Simulation summary

compound & symmetry & case & theory & result & measured \\
\hline
orthorhombic MgGeZn₂S₂O₂ & #25 & - & DFT (PBEsol) & formation energy -1.10 eV per atom & - \\
cubic FeSi & #221 & - & PET-MAD-S 1.6 (machine-learned potential) & average volume per atom 10.1 Å3/atom & - \\
Mn3Ga2Al & Cmmm & +4.5% shear strain between [010] and [001] & hybrid DFT (HSE06) & calculated band-gap energy 0.00 eV & - \\
trigonal NbPtS₃Se & #156 & - & r²SCAN+D3(BJ) & formation energy -0.60 eV per atom & - \\
CuSc2AsS2 & I-4m2 & - & DFT (r2SCAN) & harmonic mean of the directional hole effective masses 1.243 m_0 & - \\
SrP2O6 & C2/m & - & PET-MAD-S 1.6 (machine-learned potential) & average volume per atom 11.1 Å3/atom & SrP2O6 (P21/c): volume 13.76 Å³/atom (diffraction) \\
rhombohedral VTe₂ & #160 & - & DFT-LDA & net spin moment 0.16 μB per atom & - \\
rhombohedral SrBi₂S₄ & #166 & - & DFT-LDA & me* 0.25 m_0 & - \\
rhombohedral AlBNAs & #160 & -3% biaxial strain in the (11-20) plane & revM11 & calculated smallest valence-to-conduction band gap at the same k-point 6.505 eV & - \\
monoclinic Hf₃SnO₈ & #12 & - & HSE06+BSE & index of refraction at 589 nm (excitons included) 2.073 & - \\
Zr3S3Se2Te & Cm & - & r²SCAN+D3(BJ) & average volume per atom 25.4 Å3/atom & - \\
NbAgCo3Ni & R3m & +1.5% biaxial strain in the (0001) plane & DFT (PBEsol) & net spin moment 0.38 μB per atom & - \\